LiCo2AlO4 [C2/m]; rigid-ion Morse (force field); VRH shear modulus G: 97.83 GPa; Hill-averaged Young's modulus: 249.8 GPa; Poisson's ratio (Voigt–Reuss–Hill average): 0.277; vL (polycrystal): 7.810 km/s; transverse sound velocity vt of the polycrystalline aggregate: 4.341 km/s; θD^el: 701.8 K
Li2TaNbO6 [R-3], +1% biaxial strain in the (0001) plane; GGA-PBEsol; a-axis length: 5.218 Å; c: 13.63 Å; calculated density: 5.949 g/cm³; average nearest-neighbor distance: 1.991 Å; shortest Li nearest-neighbour distance: 2.020 Å; first-shell Li bond distance (max.): 2.020 Å
LiZn3SbO6 [R-3c, No. 167]; GGA-PBEsol; V/N: 12 Å^3/atom
ordered In0.5Ga0.5Se [R3m, No. 160]; LDA; min. optical phonon freq. at Γ (imag. as negative): 47.29 cm⁻¹
MgZnO2 [P3m1], +1.5% biaxial strain in the (0001) plane; GGA-PBEsol; strain perpendicular to the (0001) plane: -1.111 %
B2 HfCo; GGA-PBE; vL (polycrystal): 4.291 km/s; transverse sound velocity vt of the polycrystalline aggregate: 2.219 km/s; θD^el: 295.0 K
Pt-Zn-Sn compound Pt10Zn3Sn3 [Amm2, No. 38], (100)-plane biaxial strain: +2.4%; GGA-PBEsol; first-shell Zn bond distance (max.): 3.075 Å; strain perpendicular to the (100) plane: -3.138 %
bismuth selenide (Bi4Se3) [R-3m, No. 166]; r²SCAN; VRH shear modulus G: 15.41 GPa; Hill-averaged Young's modulus: 39.33 GPa; C11: 73.26 GPa; C12: 25.54 GPa; C13: 20.97 GPa; C33: 24.95 GPa
La-V-Zn compound LaVZn2 [P4/mmm, No. 123]; GGA-PBE (remark: not the ground state); net magnetization: 0.5 μB/atom
Ga2NP [R3m], at 3 GPa; GGA-PBE; a-axis length: 3.524 Å; c: 17.53 Å; calculated density: 4.873 g/cm³; average nearest-neighbor distance: 2.073 Å; shortest P nearest-neighbour distance: 2.258 Å; first-shell P bond distance (max.): 2.348 Å
α-PbO2-type stannic oxide; GGA-PBE (remark: doubtful); average ε∞: 5.065; zero-frequency electronic refractive index (directional average): 2.251; vs experiment: SnO2 (P42/mnm): electronic permittivity = 4.05 (average over crystal directions), refractive index = 2.09 (at 589 nm)
TiCl4 (titanium(IV) chloride) [P2/c, No. 13], in the HfCl4 lattice; PBE+D3(BJ); average nearest-neighbor distance: 2.271 Å; mean distance d_avg of the 6 nearest atoms from the Ti site: 2.387 Å